Simulation summary

Within r2SCAN+U, MnSO4 (space group Cmcm) is found to have a Mn spin moment of 4.25 μ_B. In experiments on it, the ordered moment is 4.8 μB (for Mn, 4.2 K, neutron powder diffraction).
hexagonal MnPtGa (space group P63/mmc) was studied in RPBE, where its Mn spin moment equals 3.79 μ_B.
Within revTPSS, Na2MnGe2Se6 (space group I4/mcm, #140) is found to have a Mn spin moment of 4.18 μ_B.
MnBr2 (space group P-3m1, #164) was studied in MS2, where its Mn spin moment equals 4.47 μ_B. Measurements on it find an ordered moment of 5 μB (CdI2 type, for Mn).